crystal  space group  lab value  theory  volume per atom [Å³/atom]
Au$_{2}$Zr  I4/mmm  -  BEEF-vdW  19
Pt2Si  I4/mmm  volume = 15.49 Å³/atom (diffraction)  r2SCAN+D4  15
Nd3Ni13B2  P6/mmm  volume = 13.14 Å³/atom (diffraction)  vdW-DF3-opt2  13
B2 caesium auride  -  volume = 38.60 Å³/atom (293 K, diffraction)  r²SCAN  39